Simulation summary

strontium tungsten oxide (SrWO₄) (space group I4₁/amd, #141), W-site vanadium, 25% V by r²SCAN+rVV10 → net spin magnetic moment per cell 1 μB, maximum atom-resolved spin moment 0.230 μB
lithium gallium disulfide (LiGaS₂) (space group I4̄2d, #122) by PBE → electron band mass 0.36 m_e
Al2NP (space group R3m), (11-20) surface, 3.5 Å film by PBE+D3(BJ) → ionization energy 5.89 eV
CuPt-ordered In₂AsSb (space group R3m, #160), Se(Sb), 1 in 7 by r²SCAN → DOS within ~0.4 eV of EF 0.141 states/eV per atom
NbWSi₄ (space group Cmmm, #65), neutral Nb(W), 36-atom cell, from the pure elements by MACE-MPA-0 (machine-learned potential) → E_f -0.40 eV
GeCrTe₃ (space group R3̄, #148) by r²SCAN+rVV10 → electron band mass 0.36 m_e
β-tritin tetranitride, (0001) face, 6.9 Å film by LDA → ionization energy 6.12 eV; vs lab value: Sn3N4 (Fd-3m): ionisation energy 5.9 eV (film)
Cd₃ZnS₂Se₂ (space group Pm, #6), under +1.2% of biaxial strain in the (001) plane (on the ordered crystal's own axes) by PBEsol → unit cell dimension a 7.128 Å, lattice parameter b 4.178 Å, unit-cell edge length c 7.241 Å